Computed values

rhombohedral barium metatitanate, +0.8% biaxial strain in the (0001) plane | PET-OMAD-S (machine-learned potential) | average lattice thermal conductivity at 300 K 6.216 W/(m·K) | κ_lat ⊥ c at 300 K 6.508 W/(m·K) | lattice thermal conductivity parallel to c (300 K) 5.631 W/(m·K) | κ_l,avg (300 K, no isotope scattering) 6.237 W/(m·K) [experimental value: unstrained BaTiO3 (P4mm): thermal conductivity = 6.2 W/(m K) (300 K), thermal conductivity = 4.2 W/(m K) (single crystal, in the basal plane, 295 K, scanning thermal microscopy), thermal conductivity = 4 W/(m K) (along c, 300 K, steady state)]
Nb2TaSiC4 [P3m1], at 4.5 GPa | r²SCAN | cell length a 3.287 Å | unit-cell edge length c 11.02 Å | density 7.132 g/cm³ | average distance from each atom to its closest neighbor 1.998 Å